When the (010) surface of GeSiO4 (space group Cmmm) (6.1 Å film) is calculated with PBE, the calculated minimum vertical band gap is 2.429 eV.
We ran HSE06@PBE on the tetragonal BLiO2(110) surface (7.4 Å film) and found that its calculated minimum vertical band gap is 7.299 eV. Experimentally, bulk BLiO2 (P21/c) has an optical gap of 7.56 eV (vacuum-UV transmission cutoff).
We ran PBE0@PBE on tetragonal CaO4Sr (space group No. 97) and found that its calculated minimum vertical band gap is 5.996 eV.
When trigonal Al3AsP2 (space group No. 156) is calculated with HSE06@PBE, the calculated minimum vertical band gap is 3.228 eV.
We ran PBEsol on the orthorhombic GaNbO4(010) surface (space group No. 65) (13.4 Å film) and found that its calculated minimum vertical band gap is 1.892 eV.
We ran PBEsol on the orthorhombic CLi(010) surface (space group No. 71) (12.0 Å film) and found that its calculated minimum vertical band gap is 2.718 eV.
We ran HSE06@PBE on the monoclinic AlAs2Ga2P(010) surface (space group No. 8) (4.0 Å film) and found that its calculated minimum vertical band gap is 2.754 eV.
We ran PW91 on the orthorhombic Si5Sn(010) surface (space group No. 44) (11.9 Å film, hydrogen-capped) and found that its calculated minimum vertical band gap is 0.613 eV.
When the (11-20) surface of Cd2SeTe (space group P3m1) (6.7 Å film) is calculated with PBEsol, the calculated minimum vertical band gap is 1.712 eV.
We ran HSE06@PBE on a nanosheet of orthorhombic ClITl2 (space group No. 38) (2 layers) and found that its calculated minimum vertical band gap is 2.246 eV.
We ran LDA on a sheet of 2H-WTe2 (space group P63/mmc) (4 layers) and found that its calculated minimum vertical band gap is 0.991 eV.
We ran r2SCAN on the rhombohedral Pb2SSe(11-20) surface (space group No. 166) (8.6 Å film) and found that its calculated minimum vertical band gap is 1.607 eV. Experimentally, bulk PbS0.5Se0.5 (alloy, Fm-3m) has a band gap of 0.33 eV (300 K).
When a nanosheet of α-SeSn (4 layers) is calculated with HSE06, the calculated minimum vertical band gap is 1.351 eV. As measured, bulk SeSn (orthorhombic (GeS-type, Pnma)) has a smallest direct gap of 1.07 eV (single crystal, 20 K, photoreflectance).
When a (110) slab of InSb (about 12 Å thick, with P for the outermost Sb) is calculated with PBE+D3(BJ), the calculated minimum vertical band gap is 0.399 eV.
When the monoclinic Al2B3P5(010) surface (space group No. 8) (5.1 Å film) is calculated with HSE06@PBE, the calculated minimum vertical band gap is 0.850 eV.
We ran PBE on the wurtzite GaSb(11-20) surface (space group No. 186) (6.5 Å film) and found that its calculated minimum vertical band gap is 0.966 eV. Experimentally, GaSb (P63mc) has a band gap of 0.84 eV (nanostructure, monochromated valence EELS onset).